Within r²SCAN, diiron nickel tetraoxide (space group Pmma) is found to have a mean atomic volume of 10 A^3/atom.
LiIrO₃ (space group C2/m) was studied in r²SCAN, where its mean atomic volume equals 11 A^3/atom.
Within r²SCAN, TmScTeS₂ (space group Pmmn) is found to have a mean atomic volume of 27 A^3/atom.
Within r²SCAN, Pa₂CuSn₆ (space group Fm3̄m) is found to have a mean atomic volume of 24 A^3/atom.
RbBr₅ (space group I4/mmm) was studied in r2SCAN+rVV10, where its mean atomic volume equals 39 A^3/atom.
Within r2SCAN+U, KBaCo₂O₄ (space group P2₁) is found to have a mean atomic volume of 16 A^3/atom.
CsMg₄Bi₃ (space group P4/mmm) was studied in GGA-PBE, where its mean atomic volume equals 35 A^3/atom.
Within r²SCAN, CaBe₃O₄ (space group Ama2) is found to have a mean atomic volume of 10 A^3/atom.
Within HSEsol, K₃AgCl₆ (space group P2₁/c) is found to have a mean atomic volume of 29 A^3/atom.
Within GGA-PBE, Rb₄ZnCrSe₄ (space group Cmme) is found to have a mean atomic volume of 34 A^3/atom.
Within r²SCAN, Na₃V₅O₁₂ (space group C2/c) is found to have a mean atomic volume of 13 A^3/atom.
LiSr (space group Pm-3m) was studied in r²SCAN, where its mean atomic volume equals 39 A^3/atom.
In experiments on Si (Ia-3), the volume is 18.26 Å³/atom (diffraction). Within LAK, elemental silicon (space group Ia3̄) is found to have a mean atomic volume of 19 A^3/atom.
half-Heusler LiMgSb (space group F-43m) was studied in GGA-PBE, where its mean atomic volume equals 24 A^3/atom.
Ca₂HfSe₄ (space group I4̄2d) was studied in r²SCAN, where its mean atomic volume equals 23 A^3/atom.
When TeO2 (P41212) is measured, the volume is 14.66 Å³/atom (diffraction). tellurium(IV) oxide (space group Pca2₁) was studied in HSE06, where its mean atomic volume equals 16 A^3/atom.
Within r2SCAN+rVV10, BeAlReO₆ (space group P4̄2₁m) is found to have a mean atomic volume of 11 A^3/atom.
Within r²SCAN, CaPbF₄ (space group I4₁/amd) is found to have a mean atomic volume of 15 A^3/atom.
ScMoC₂ (space group P6₃/mmc) (non-spin-polarized) was studied in r²SCAN, where its mean atomic volume equals 12 A^3/atom.
UAu2Al (space group Pnma) was studied in GGA-PBE, where its mean atomic volume equals 21 A^3/atom.
Fe4OS3 (space group P4mm) was studied in r2SCAN+rVV10, where its mean atomic volume equals 17 A^3/atom.
Measurements on K4LiIO6 (Pbca) find a volume of 15.27 Å³/atom (diffraction). K4LiIO6 (space group C2/m) was studied in r²SCAN, where its mean atomic volume equals 16 A^3/atom.
ClO2F3 (space group Pnma) was studied in r²SCAN, where its mean atomic volume equals 14 A^3/atom.
HfZnPN (space group R-3m) was studied in r²SCAN, where its mean atomic volume equals 15 A^3/atom.
SbAsTe₂I₂ (space group Cm) was studied in r2SCAN+rVV10, where its mean atomic volume equals 34 A^3/atom.
W2Fe3Si (space group P63/mmc) (no spin) was studied in r²SCAN, where its mean atomic volume equals 12 A^3/atom.
TaOs (space group Pm3̄m) was studied in GGA-PBE, where its mean atomic volume equals 16 A^3/atom.
In the lab, CsTiF4 (P4/nmm) shows a volume of 16.91 Å³/atom (diffraction). CsTiF₄ (space group P4/mmm) was studied in GGA-PBEsol, where its mean atomic volume equals 17 A^3/atom.
ordered Cs₀.₇₅Rb₀.₂₅O (space group C2) was studied in r²SCAN, where its mean atomic volume equals 25 A^3/atom.
As measured, AgInTe2 (I-42d) has a volume of 33.02 Å³/atom (diffraction). Within HSE06, chalcopyrite silver indium ditelluride is found to have a mean atomic volume of 34 A^3/atom.
Within r²SCAN, NaRhSi (space group Pnma) is found to have a mean atomic volume of 16 A^3/atom.
Measurements on KTcO4 (I41/a) find a volume of 16.99 Å³/atom (diffraction). scheelite-type potassium tetraoxotechnetate(VII) (space group I4₁/a) was studied in r2SCAN+rVV10, where its mean atomic volume equals 16 A^3/atom.